Compound & Symmetry & Case & measured & Theory & Result \\
\hline
Sb2S3 & C2/m & - & Sb2S3 (orthorhombic, Pnma): density 4.562 g/cm³ (298 K) & PBE+D3(BJ) & lattice parameter a 14.01 Å; b lattice parameter 3.796 Å; c-axis lattice parameter 9.002 Å; D$_{calc}$ 4.734 g/cm^3; mean NN distance 2.514 Å; cell angle beta (conventional cell) 95.64 degrees \\
tetragonal EuCo$_{2}$Si$_{2}$ & I4/mmm & (001) plane strained biaxially by -1% & unstrained EuCo2Si2 (I4/mmm): a = 3.922, c = 9.836 Å (300 K, synchrotron powder diffraction) & PBE & lattice parameter a 3.875 Å; c-axis lattice parameter 10.13 Å; D$_{calc}$ 7.114 g/cm^3; mean NN distance 2.427 Å; smallest first-neighbour distance of silicon 2.270 Å; distance from Si to its farthest first-shell neighbor 2.270 Å \\
trigonal ordered HgSe$_{0.5}$Te$_{0.5}$ & P3m1 & - & - & PBE & lattice parameter a 4.572 Å; c-axis lattice parameter 7.488 Å; D$_{calc}$ 7.447 g/cm^3; mean NN distance 2.760 Å \\
ZnNi2O4 & Imma & - & - & PBEsol & lattice parameter a 5.716 Å; b lattice parameter 5.763 Å; c-axis lattice parameter 8.258 Å; D$_{calc}$ 6.025 g/cm^3; mean NN distance 1.918 Å; smallest first-neighbour distance of oxygen 1.899 Å \\
orthorhombic TiSi$_{2}$O$_{6}$ & C222 & (001) plane strained biaxially by +2% & - & PBE & lattice parameter a 5.282 Å; b lattice parameter 9.681 Å; c-axis lattice parameter 5.708 Å; D$_{calc}$ 2.276 g/cm^3; mean NN distance 1.656 Å; smallest first-neighbour distance of silicon 1.631 Å \\
tetragonal SrCaSn$_{2}$O$_{6}$ & I$\bar{4}$2m & - & - & LDA & lattice parameter a 5.541 Å; c-axis lattice parameter 8.118 Å; D$_{calc}$ 6.145 g/cm^3; mean NN distance 2.121 Å \\
Cd4SSeTe2 & R3m & - & - & PBE & lattice parameter a 4.486 Å; c-axis lattice parameter 43.99 Å; D$_{calc}$ 5.301 g/cm^3; mean NN distance 2.702 Å; smallest first-neighbour distance of tellurium 2.812 Å; distance from Te to its farthest first-shell neighbor 2.860 Å \\
ZnTe (zinc telluride) & - & - & a = 6.13 Å (zincblende, 300 K), density 5.636 g/cm³ (300 K) & PBE & lattice parameter a 6.169 Å; D$_{calc}$ 5.460 g/cm^3; mean NN distance 2.671 Å \\